Simulation summary

ZrCoP (space group F4̄3m) was studied in DFT (PBEsol), where its second-order elastic constant C44 equals 81.58 GPa, its Hill-averaged Poisson ratio equals 0.291, its aggregate compressional wave velocity V_P equals 6.716 km/s, its isotropic aggregate V_S equals 3.648 km/s and its θ_D^el equals 491.9 K.

ordered CdSe₀.₅Te₀.₅ (space group P3m1) was studied in DFT-LDA, where its second-order elastic constant C44 equals 12.46 GPa, its Hill-averaged Poisson ratio equals 0.363, its aggregate compressional wave velocity V_P equals 3.433 km/s, its isotropic aggregate V_S equals 1.592 km/s and its θ_D^el equals 170.9 K.

Within rVV10, ordered WS₀.₅Se₀.₇₅Te₀.₇₅ (space group P3m1) is found to have a second-order elastic constant C44 of 15.04 GPa and a Hill-averaged Poisson ratio of 0.232.

Within SevenNet-0 (machine-learned potential), Sr3HfSn2O9 (space group P4/mmm) is found to have a second-order elastic constant C44 of 73.14 GPa.

Within PET-OMAD-S+D3(BJ) (machine-learned potential), Sb₂SSeTe (space group R3m) is found to have a second-order elastic constant C44 of 40.94 GPa.

ordered Mg₀.₅Hg₀.₅S (space group R3m) was studied in PET-MAD-S 1.6 (machine-learned potential), where its second-order elastic constant C44 equals 14.91 GPa.

As measured, Cu (Fm-3m) has a C44 of 75.4 GPa (at room temperature, by averaging published measurements, on single crystals), a Poisson's ratio of 0.35 (fcc), a longitudinal speed of sound of 4759 m/s (annealed), a transverse speed of sound of 2325 m/s (fcc) and a Debye temperature of 340 K (approximate value). fcc Cu was studied in PW91, where its second-order elastic constant C44 equals 75.44 GPa, its Hill-averaged Poisson ratio equals 0.342, its aggregate compressional wave velocity V_P equals 4.818 km/s, its isotropic aggregate V_S equals 2.362 km/s and its θ_D^el equals 344.7 K.

Within DFT (PBE), NbAl (space group P4/mmm) is found to have a second-order elastic constant C44 of 104.0 GPa.

Within PET-MAD-S 1.6 (machine-learned potential), TiSn₂N₄ (space group I4̄2d) is found to have a second-order elastic constant C44 of 72.90 GPa and a Hill-averaged Poisson ratio of 0.345.

GeSSe (space group P3m1) was studied in PET-MAD-S 1.6+D3(BJ) (machine-learned potential), where its second-order elastic constant C44 equals 8.41 GPa.

Within MACE-MPA-0 (machine-learned potential), AgCu₇O₄ (space group R3̄m) (remark: doubtful: it relaxed to a cell whose proportions differ from the given one's by over 8%) is found to have a second-order elastic constant C44 of 7.27 GPa, a Hill-averaged Poisson ratio of 0.459, an aggregate compressional wave velocity V_P of 4.141 km/s, an isotropic aggregate V_S of 1.142 km/s and a θ_D^el of 161.7 K.

Ga5B2N7 (space group R3m) was studied in PET-OMat-S (machine-learned potential), where its second-order elastic constant C44 equals 94.56 GPa, its Hill-averaged Poisson ratio equals 0.408 and its empirical-model Hv equals 5.859 GPa.

Within SevenNet-0 (machine-learned potential), ZrTaNb₂N₄ (space group P4/mmm) is found to have a second-order elastic constant C44 of 9.57 GPa and a Hill-averaged Poisson ratio of 0.422.

Within SevenNet-0 (machine-learned potential), Mn₆CuZnN₂ (space group P4/mmm) is found to have a second-order elastic constant C44 of 43.10 GPa.

Within PET-OMat-S (machine-learned potential), Hg5S4Se (space group I-4m2) is found to have a second-order elastic constant C44 of 24.90 GPa, a Hill-averaged Poisson ratio of 0.343, an aggregate compressional wave velocity V_P of 3.088 km/s, an isotropic aggregate V_S of 1.512 km/s and a θ_D^el of 167.0 K.

BeHg3S3Se (space group R3m) was studied in PET-OMAD-S (machine-learned potential), where its second-order elastic constant C44 equals 15.54 GPa, its Hill-averaged Poisson ratio equals 0.384, its aggregate compressional wave velocity V_P equals 3.323 km/s, its isotropic aggregate V_S equals 1.440 km/s and its θ_D^el equals 170.2 K.